First-principles data

| Formula | Symmetry | System | Functional | Remark | Result | measured |
|---|---|---|---|---|---|---|
| LaEr2Ga | P4/mmm | - | r2SCAN | - | mean Fermi velocity 1.571 10⁵ m/s; spin polarisation near the Fermi level -57.51 %; largest spin moment on one atom 2.828 μB | - |
| CaNiLiGa | R3m, No. 160 | - | r2SCAN | doubtful | mean Fermi velocity 4.649 10⁵ m/s | - |
| Ir3Li | P4/mmm, No. 123 | with the lattice vectors of Ir3Zn | SCAN | - | mean Fermi velocity 4.774 10⁵ m/s | - |
| Ca3Sn | Pm-3m, No. 221 | - | LDA | doubtful | mean Fermi velocity 1.855 10⁵ m/s | - |
| ScAgZnAl | F-43m | +2% biaxial strain in the (001) plane | PBEsol | - | mean Fermi velocity 7.563 10⁵ m/s; energy relative to the unstrained cell 3.008 meV/atom; mean in-plane stress, positive in tension 1.738 GPa | - |
| ScIn2Al | P4/mmm, No. 123 | with the lattice vectors of YIn2Al | HSE06 | doubtful | mean Fermi velocity 4.866 10⁵ m/s | - |
| L12 Pt3Ag | Pm-3m, No. 221 | - | LAK | - | mean Fermi velocity 4.078 10⁵ m/s | - |
| YRhC2 | Amm2, No. 38 | under uniaxial strain of +2% in the [010] direction, other dimensions fixed | LDA | doubtful | mean Fermi velocity 3.495 10⁵ m/s | - |
| Li2AgZn | P4/mmm, No. 123 | pressurized to 6 GPa | PBEsol | doubtful | mean Fermi velocity 8.975 10⁵ m/s | - |
| TeS | P63/mmc, No. 194 | - | SCAN+rVV10 | doubtful | mean Fermi velocity 6.681 10⁵ m/s | - |
| body-centered cubic V | - | +0.75% [111] uniaxial strain | r2SCAN+rVV10 | - | mean Fermi velocity 4.133 10⁵ m/s; Drude plasma energy (mean over directions) 8.246 eV; Drude plasma energy (in the basal plane) 8.228 eV; Drude plasma energy (along c) 8.281 eV; resistivity times mean free path, ρλ (mean over directions) 3.503 10⁻¹⁶ Ω m²; resistivity times mean free path, ρλ (in the basal plane) 3.522 10⁻¹⁶ Ω m² | unstrained V (Im-3m): plasma energy 5.29 eV (from infrared Drude fit, optical), plasma energy 4.9 eV (295 K, Drude fit), plasma energy 4.92 eV (from infrared Drude fit, optical) |
| Cu2AgZn | P4/mmm, No. 123 | - | r2SCAN | doubtful | mean Fermi velocity 10.76 10⁵ m/s | - |